According to r2SCAN, MnAg₅In₂ in Pmm2 has a compression modulus of 91 GPa.
According to r²SCAN+U, HfV₃O₉ in Cc has a compression modulus of 37 GPa.
At the r2SCAN level, CoAl in Imma shows a compression modulus of 157 GPa. In experiments on CoAl (Pm-3m), the bulk modulus is 162 GPa.
According to r2SCAN, TiNiPt₃Zn₃ in Pm has a compression modulus of 186 GPa.
At the r²SCAN+U level, PbMnO4 in Pbcn shows a compression modulus of 177 GPa.
According to r2SCAN, Mn₂Rh₄GaBi₂ in Cmcm has a compression modulus of 77 GPa.
At the r2SCAN level, Fe₁₃Ir₃ in P4/mmm shows a compression modulus of 206 GPa.
According to r²SCAN+rVV10, CaGa₂Sb₂ in R3̄m has a compression modulus of 50 GPa.
At the r2SCAN level, K2W3S4 in Pm-3m shows a compression modulus of 30 GPa.
At the r²SCAN+rVV10 level, SrHgTe2 in I4/mcm shows a compression modulus of 40 GPa.
According to PBEsol, YZrAsS in R3m has a compression modulus of 114 GPa.
At the r²SCAN+U level, Co₈(TeO₄)(SO₄)₇ in Cmm2 shows a compression modulus of 77 GPa.
According to r2SCAN, SrCu2SiS4 in P3121 has a compression modulus of 69 GPa.
According to r2SCAN, ThPd₂Ge₂ in I4/mmm has a compression modulus of 139 GPa.
According to PBEsol, K₅As₄ in C2/m has a compression modulus of 19 GPa.
According to r2SCAN, BaPa₂O₆ in Pnma has a compression modulus of 94 GPa.